DFT results

* Ag2SbOF5 [Imm2, #44]: r2SCAN (remark: without LO-TO splitting) ω_max(Γ) 755 cm^-1
* Ga3B2NAs4 [R3m, #160]: PET-MAD-S 1.6 (machine-learned potential) (remark: without LO-TO splitting) ω_max(Γ) 643 cm^-1
* In2AgNiPd [P3m1, #156], at 12 GPa: LAK theoretical band gap 0.00 eV
* ordered Mg0.2Cd0.4Zn0.4Se [I-4m2, #119]: PET-MAD-S 1.6 (machine-learned potential) bulk elastic modulus 53 GPa
* CaMn2O8 [P-3m1]: rVV10 theoretical band gap 1.52 eV
* KBrF2 [P6_3/mmc, #194], on the lattice of RbBrF2: BLYP (remark: doubtful: it relaxed to a cell whose proportions differ from the given one's by over 8%) theoretical direct gap Eg,dir 2.246 eV
* ordered SiTe1.5S0.5 [C2, #5]: r2SCAN theoretical density 4.117 g/cm^3, avg. NN distance rNN 2.341 Å, lattice constant a 11.20 Å, b-axis lattice constant 6.416 Å, c 6.165 Å, angle β between the conventional lattice vectors a and c 120.9 deg
* V2TiCN2 [Cm, #8]: PBEsol lowest Γ-point phonon frequency excluding acoustic modes (imaginary reported as negative) 242.5 cm^-1, electron-phonon interaction constant lambda 0.608, electron mean free path at 300 K 2.269 nm
* Cu2AgTi [Fm-3m, #225]: LDA density of electronic states g(E) within roughly 0.2 eV on either side of the Fermi level 0.732 states/eV per atom, ⟨vF⟩ 3.457 10⁵ m/s
* HgNa2O2 [I4/mmm, #139], -1% uniaxial strain along [100]: PBEsol+D3 volume 14.6 Å³/atom; vs measured: unstrained HgNa2O2 (I4/mmm): volume 15.58 Å³/atom (diffraction)
* InPd3 [Pm-3m, #221], -0.75% biaxial strain in the (111) plane: r²SCAN+SOC volume 15.8 Å³/atom
* Ga5InN6 [P3m1]: PBEsol (remark: doubtful) mean electronic dielectric constant ε∞ 6.754, long-wavelength index of refraction (isotropic average) 2.599
* CuCd3 [Pmm2, #25]: PBEsol νH 0.332, speed of sound (longitudinal, polycrystalline) 3.651 km/s, S-wave velocity of the polycrystalline material 1.831 km/s, Debye temperature from elastic constants 233.7 K
* PtMoO4 [I4_1md, #109], on the lattice of MnPtO4: PBEsol density of electronic states g(E) within roughly 0.4 eV on either side of the Fermi level 0.528 states/eV per atom
* Al2Mn5 [C2/m, #12], at 6 GPa: PBEsol lowest Γ-point phonon frequency excluding acoustic modes (imaginary reported as negative) 203.7 cm^-1
* ordered Mg0.25Hg0.25Zn0.5Te [P-4m2, #115]: TASK theoretical band gap 1.86 eV
* AuCa2P [Fm-3m, #225]: vdW-DF3-opt2 bulk elastic modulus 60 GPa
* K2Ag2Cd2Se3S [P1]: r2SCAN hole effective mass (harmonic mean over directions) 0.925 mₑ, highest Γ-point phonon frequency of the simulation cell 318.9 cm^-1
* GeSi3C6 [Cm]: PET-OMAD-S (machine-learned potential) (remark: without LO-TO splitting) ω_max(Γ) 1038 cm^-1
* CaFeOTe [P21/m], on the lattice of CaFeOSe: r2SCAN avg. NN distance rNN 2.248 Å, mean Te-site bond distance (CN = 2) 2.958 Å
* VWS2Se2 [P-6m2, #187]: r²SCAN+D3(BJ) lattice constant a 3.233 Å, c 12.62 Å, theoretical density 6.642 g/cm^3, avg. NN distance rNN 2.441 Å
* InPtTa [F-43m, #216]: LDA volume 19.3 Å³/atom
* GeBiTe2Se [C2, #5], -1% biaxial strain in the (001) plane: DD-r²SCANH theoretical direct gap Eg,dir 0.905 eV
* PtMg2 [C2/c, #15]: PET-OMAD-S (machine-learned potential) Voigt–Reuss–Hill shear modulus 31.03 GPa, Hill-averaged Young's modulus 83.23 GPa, νH 0.341, speed of sound (longitudinal, polycrystalline) 3.982 km/s, S-wave velocity of the polycrystalline material 1.955 km/s, Debye temperature from elastic constants 256.1 K
* ordered PbGe0.25Sn0.75 [Cm, #8]: r2SCAN theoretical density 7.074 g/cm^3, avg. NN distance rNN 2.808 Å, lattice constant a 9.426 Å, b-axis lattice constant 9.438 Å, c 6.636 Å, angle β between the conventional lattice vectors a and c 90.30 deg
* scandia (Sc2O3) [R-3, #148]: PBEsol elastic stiffness coefficient c33 204.1 GPa, elastic stiffness coefficient c44 68.03 GPa, νH 0.266, speed of sound (longitudinal, polycrystalline) 8.343 km/s, S-wave velocity of the polycrystalline material 4.714 km/s, Debye temperature from elastic constants 678.0 K; vs measured: Sc2O3 (Ia-3): Poisson's ratio 0.288 (polycrystal, 99.8% dense, ultrasonic pulse-echo), longitudinal speed of sound 8.8 km/s (at room temperature, by ultrasonic pulse-echo, on a polycrystal), transverse speed of sound 4.8 km/s (at room temperature, by ultrasonic pulse-echo, on a polycrystal)
* Cu2YGaS4 [I-4]: MACE-MPA-0 (machine-learned potential) (remark: without LO-TO splitting) ω_max(Γ) 311 cm^-1
* TiNb2Si2 [P4/mbm]: MS2 density of electronic states g(E) within roughly 0.4 eV on either side of the Fermi level 0.351 states/eV per atom
* Ag3LiO2 [Amm2, #38]: LDA (remark: doubtful: the cell and its end members may not have kept one structure) ΔH_mix relative to Li2O (P42/mnm) and Ag2O (P42/mnm) -39.11 meV atom⁻¹
* tantalum tetratelluride (TaTe4) [P4/mcc, #124], +1.6% uniaxial strain along [001], other dimensions held: r2SCAN elastic strain energy 2.414 meV atom⁻¹, σ_uniaxial (tensile > 0) 1.558 GPa
* Zr3N2S [P63/mmc]: r2SCAN room-temperature resistivity 48.6 μΩ·cm
* Al5GaSb6 [P3m1, #156]: PBEsol theoretical direct gap Eg,dir 0.662 eV